First-principles data

When rhombohedral Rh$_{2}$RuAl$_{4}$ (space group R3m) is calculated with HISS, the calculated band gap is 0.00 eV.
When monoclinic Nb$_{4}$Ru$_{5}$Ag (space group C2/m) is calculated with DFT-LDA, the volume is 15.2 Å³ per atom.
We ran HSE06 hybrid DFT on graphite (C) (space group P6$_{3}$/mmc) (+0.75% [1-100] uniaxial strain) and found that its calculated band gap is 0.00 eV. Experimentally, unstrained C (graphite, P63/mmc) has a band gap of 0.0 eV (0 K).
We ran HSE06 hybrid DFT on orthorhombic HfTi$_{2}$SiO$_{8}$ (space group Pmmn) (at the lattice parameters of HfSn$_{2}$SiO$_{8}$) and found that its onset of strong absorption (10 per μm) is 4.021 eV, its reflectance at 589 nm is 15.70 %, its refractive index at 589 nm is 2.312, its extinction coefficient at 589 nm is 0.000, its refractive index at 193 nm is 2.179 and its extinction coefficient at 193 nm is 0.894.
We ran PBEsol+D3(BJ) on tetragonal Pu$_{2}$Rh$_{2}$In (space group P4/mbm) and found that its density of states within about 0.2 eV of the Fermi level is 2.564 states/eV per atom, its spin polarisation near the Fermi level is 80.21 % and its largest spin moment on one atom is 4.467 μB.
We ran HSE06 hybrid DFT on CO (space group Fm-3m) (remark: doubtful: it includes the strain energy of another functional's geometry) and found that its energy relative to the P213 structure is 3125 meV/atom.
We ran DFT-LDA on Ti2Pt6B (space group Fm-3m) and found that its density of states within about 0.2 eV of the Fermi level is 1.571 states/eV per atom, its spin polarisation near the Fermi level is 37.48 % and its largest spin moment on one atom is 0.732 μB.
When tetragonal AgZrNO (space group P4/mmm) (under 10 GPa pressure) is calculated with r2SCAN meta-GGA, the volume is 11.8 Å³ per atom.
When tetragonal Ag$_{4}$Cu$_{5}$ (space group I4/mmm) is calculated with r2SCAN meta-GGA, the density of states within about 0.2 eV of the Fermi level is 0.305 states/eV per atom.
We ran PET-OMAD-S+D3(BJ) (machine-learned potential) on tetragonal RbMg$_{4}$Bi$_{3}$ (space group P4/mmm) and found that its bulk modulus is 28 GPa.
We ran HSE06 hybrid DFT on tetragonal AgAuGa$_{2}$Se$_{4}$ (space group I-4) (+0.75% [100] uniaxial strain) and found that its volume is 24.8 Å³ per atom.
When La8P4Se2S (space group C2/m) (-2.4% uniaxial strain along [010]) is calculated with HSE06 hybrid DFT, the volume is 28.4 Å³ per atom.
We ran PET-OMat-S (machine-learned potential) on tetragonal USbAs (space group P4/nmm) and found that its volume is 24.2 Å³ per atom. As measured, it has a volume of 24.32 Å³/atom (diffraction).
We ran r²SCAN+D3(BJ) on orthorhombic Ta$_{2}$Se$_{5}$ (space group Pmmn) ((001) plane strained biaxially by -2%) and found that its hole mass (harmonic mean over directions) is 0.618 m_e, its energy relative to the unstrained cell is 5.535 meV/atom and its mean in-plane stress, positive in tension is -1.388 GPa.
When Fe2S3N (space group C2/m) (C2/m order with 50% unlike pairs) is calculated with AM05 (remark: doubtful: it includes the strain energy of another functional's geometry), the energy relative to the Pm order is -43.41 meV/atom.
When cubic Fe$_{2}$MnPd (space group Fm-3m) is calculated with SevenNet-l3i5 (machine-learned potential), the elastic constant C11 is 205.1 GPa, the elastic constant C12 is 249.2 GPa and the elastic constant C44 is -1.91 GPa.